Calculated properties

Cd2MnO4 in Fmmm, at 7.5 GPa / DFT (LDA) / max. atomic spin moment m_s 2.552 Bohr magnetons
Cs3CoBr5 in I4/mcm, -2% biaxial strain in the (001) plane / DFT (LDA) / max. atomic spin moment m_s 2.395 Bohr magnetons / E(ε) − E(0) 1.919 meV atom⁻¹ / avg. in-plane stress (+ = tension) -0.459 GPa
monoclinic Na2CuGe2O6 in P2_1/c / PBE+U+D3(BJ) / max. atomic spin moment m_s 0.659 Bohr magnetons
Li2Ni2SnO6 in Cmce / DFT (r2SCAN) / max. atomic spin moment m_s 0.890 Bohr magnetons
Mn2STe in Pm / DFT-PBE / max. atomic spin moment m_s 3.761 Bohr magnetons
hexagonal La4MnO7 in P6_3mc / PBE+U / max. atomic spin moment m_s 4.500 Bohr magnetons
monoclinic Mn2Pb3O8 in C2 / DFT (r2SCAN) / max. atomic spin moment m_s 1.760 Bohr magnetons
Li3Fe4CoO8 in P-1 / PBE+U / max. atomic spin moment m_s 4.270 Bohr magnetons
triclinic copper tungstate in P-1 / DFT-PBE / max. atomic spin moment m_s 0.610 Bohr magnetons; vs expt.: ordered moment 0.67 μB (for Cu)
monoclinic HfCr2P12 in C2/c / DFT-PBE / max. atomic spin moment m_s 1.130 Bohr magnetons
CrAsS4, 2D form, +0.75% biaxial strain in its plane / DFT-PBEsol (remark: not the ground state) / max. atomic spin moment m_s 2.488 Bohr magnetons / E(ε) − E(0) 0.633 meV atom⁻¹ / average in-plane stress (tensile positive) 0.559 N/m
rhombohedral PbFe2SnO6 in R3, -2.4% uniaxial strain along [0001] / DFT-PBEsol / max. atomic spin moment m_s 3.653 Bohr magnetons / E(ε) − E(0) 3.318 meV atom⁻¹ / uniaxial stress (tension positive) -3.476 GPa
rhombohedral Cd4MnS5 in R3m, -3% biaxial strain in the (0001) plane / DFT (LDA) / max. atomic spin moment m_s 3.943 Bohr magnetons / E(ε) − E(0) 14.16 meV atom⁻¹ / avg. in-plane stress (+ = tension) -3.193 GPa
cubic perovskite strontium cobaltite in Pm-3m, spins alternating (111) planes / AM05 / max. atomic spin moment m_s 1.733 Bohr magnetons; vs expt.: SrCoO3 (cubic perovskite, Pm-3m): ordered moment 2.5 μB (single crystal, for Co, high-pressure synthesis)
tetragonal barium manganese arsenide in I4/mmm, +1% biaxial strain in the (001) plane, other dimensions held / DFT-PBEsol / max. atomic spin moment m_s 3.268 Bohr magnetons / E(ε) − E(0) 1.535 meV atom⁻¹ / avg. in-plane stress (+ = tension) 1.266 GPa; vs expt.: unstrained BaMn2As2 (tetragonal ThCr2Si2-type, I4/mmm): ordered moment 3.88 μB (for Mn, 10 K, neutron powder diffraction)
monoclinic Ag2V3BiO8 in P2/c / PBE+U / max. atomic spin moment m_s 1.880 Bohr magnetons